First-principles data

At the GGA-PBEsol level, IrRe<sub>3</sub> [Pm-3m] ((001) plane strained biaxially by +2%) shows a volume of 14.7 Å³/atom.
At the SevenNet-l3i5 (machine-learned potential) level, Pd<sub>3</sub>Cr [I4/mmm] shows a volume of 15.0 Å³/atom.
According to WC, LiNa<sub>2</sub>PSe<sub>4</sub> [I-4] has a volume of 24.3 Å³/atom.
According to r2SCAN meta-GGA, Mn<sub>2</sub>YB<sub>2</sub> [I4/mmm] (remark: doubtful) has a volume of 12.9 Å³/atom.
At the GFN1-xTB (tight binding) level, MoWS<sub>2</sub>Se<sub>2</sub> [P-6m2] (remark: doubtful: it relaxed to a cell whose proportions differ from the given one's by over 8%) shows a volume of 18.2 Å³/atom.
At the r²SCAN+D3(BJ) level, Ga<sub>6</sub>P<sub>2</sub>AsSb<sub>3</sub> [P3m1] shows a volume of 24.5 Å³/atom.
According to GGA-PBEsol, GaPt [Pm-3m] has a volume of 14.7 Å³/atom.
According to HSE06 hybrid DFT, PbO [Fm-3m] has a volume of 17.6 Å³/atom. As measured, PbO (P4/nmm) has a volume of 19.83 Å³/atom (295 K, diffraction).
According to MACE-MPA-0 (machine-learned potential), Ti<sub>3</sub>Sr<sub>2</sub>BaO<sub>9</sub> [P4/mmm] ((100) plane strained biaxially by +1%) has a volume of 12.7 Å³/atom.
At the rev-vdW-DF2 level, A15 Mo3Ge [Pm-3n] shows a volume of 15.1 Å³/atom.
At the MACE-MPA-0+D3(BJ) (machine-learned potential) level, BiBa<sub>2</sub>Sb<sub>3</sub>O<sub>8</sub> [Cm] shows a volume of 20.9 Å³/atom.
According to DFT-LDA, TaTi4W5 [P4/mmm] has a volume of 15.4 Å³/atom.
At the GGA-PBEsol level, CaEuMg4Cu4 [P-1] shows a volume of 20.9 Å³/atom.
According to PET-OMat-S (machine-learned potential), Ca<sub>2</sub>N<sub>2</sub>S [C2/c] has a volume of 17.7 Å³/atom.
At the GGA-PBEsol level, PbSnPd<sub>6</sub>In<sub>4</sub> [C2/m] ((100) plane strained biaxially by -0.5%) shows a volume of 17.7 Å³/atom.
At the r2SCAN meta-GGA level, MgLaLuO4 [Aem2] shows a volume of 12.8 Å³/atom.
According to SevenNet-l3i5 (machine-learned potential), Ca3MgGa16 [Pm] has a volume of 20.7 Å³/atom.
According to HSE06+D3(BJ), CF<sub>2</sub>OS [P2<sub>1</sub>/c] has a volume of 16.6 Å³/atom.
According to HSE06 hybrid DFT, AgZn2AlTe4 [I-42m] has a volume of 29.9 Å³/atom.
According to r2SCAN meta-GGA, delafossite CuAlO2 [R-3m] (+3% uniaxial strain along [1-100]) has a volume of 10.1 Å³/atom. Experiment gives unstrained CuAlO2 (R-3m) a volume of 10.04 Å³/atom (diffraction).
According to r²SCAN+rVV10, SiC2N4 [Pn-3m] (+3.6% biaxial strain in the (111) plane) has a volume of 19.8 Å³/atom.
According to GGA-PBEsol, WSe3O12 [C2] (-1% uniaxial strain along [001]) has a volume of 9.7 Å³/atom.
According to PET-MAD-S 1.6 (machine-learned potential), LaB4C4 [P-6m2] (+2.4% biaxial strain in the (0001) plane) has a volume of 13.3 Å³/atom.
At the r²SCAN+rVV10 level, La<sub>3</sub>S<sub>4</sub> [R-3m] shows a volume of 28.3 Å³/atom. In the lab, La3S4 (I-43d) shows a volume of 23.76 Å³/atom (diffraction).